{"formula": "epsilon-FeSi", "sg": "P213", "case": "-1% biaxial strain in the (111) plane", "experiment": "unstrained FeSi (cubic FeSi (B20), P213): smallest direct gap 0.07 eV (single crystal, 7 K, spectroscopic ellipsometry)", "xc": "PBE", "computed direct gap Eg,dir [eV]": 0.171}
{"formula": "ZnCd2HgO4", "sg": "P3m1", "xc": "MACE-MPA-0 (machine-learned potential)", "lowest zone-center optical phonon frequency (negative if imaginary) [cm-1]": 20.80}
{"formula": "SnZnO3", "sg": "R32", "experiment": "SnZnO3 (R-3): band gap 3.7 eV (powder, optical absorption)", "xc": "HSE06@PBE", "computed direct gap Eg,dir [eV]": 3.066}
{"formula": "Mg3Ni4Si3", "sg": "Pm", "xc": "SevenNet-0 (machine-learned potential)", "volume per atom [Å³/atom]": 14}
{"formula": "AuSi2N3", "sg": "Cmc21", "case": "(100) plane strained biaxially by +2.4%, remaining dimensions unchanged", "xc": "r²SCAN", "hole effective mass mh* harmonically averaged over directions [m₀]": 0.961, "average in-plane normal stress (+ tensile, − compressive) [GPa]": 9.554}
{"formula": "Ru2Mn2O7", "sg": "Fd-3m", "xc": "r²SCAN", "net spin moment [μB per atom]": 1.3}
{"formula": "NaK5Te3", "sg": "P-62m", "xc": "PBE+SOC", "remark": "doubtful", "hole effective mass mh* harmonically averaged over directions [m₀]": 1.351}
{"formula": "MoHfLi2O6", "sg": "R-3", "xc": "PBEsol+U", "computed direct gap Eg,dir [eV]": 2.263}
{"formula": "Sc2LuLaO6", "sg": "R32", "xc": "r²SCAN", "remark": "doubtful: it includes the strain energy of another functional's geometry", "formation energy from the elements [eV atom⁻¹]": -3.8}
{"formula": "Ruddlesden-Popper ZrBa2O4", "sg": "I4/mmm", "xc": "HSE06@PBE", "computed E_gap [eV]": 5.0}
{"formula": "Sn2S3Se", "sg": "P3m1", "xc": "PBE+D3(BJ)", "volume per atom [Å³/atom]": 23}
{"formula": "Ga3GdO6", "sg": "R3", "xc": "PBE", "computed E_gap [eV]": 2.4}
{"formula": "SnMgN2", "sg": "P3m1", "case": "(0001) plane strained biaxially by -1%", "experiment": "unstrained SnMgN2 (alloy, Fm-3m): band gap 2.3 eV", "xc": "WC", "computed E_gap [eV]": 0.0}
{"formula": "TaWGe2Si2", "sg": "P4mm", "xc": "PET-MAD-S 1.6 (machine-learned potential)", "remark": "without LO-TO splitting", "highest-frequency Γ mode without LO–TO splitting [cm-1]": 336}
{"formula": "HfZrCa2O6", "sg": "I4/m", "xc": "r²SCAN", "volume per atom [Å³/atom]": 13}
{"formula": "Zr4Al3C6", "sg": "P63/mmc", "case": "-1% uniaxial strain along [11-20]", "xc": "r²SCAN", "volume per atom [Å³/atom]": 12}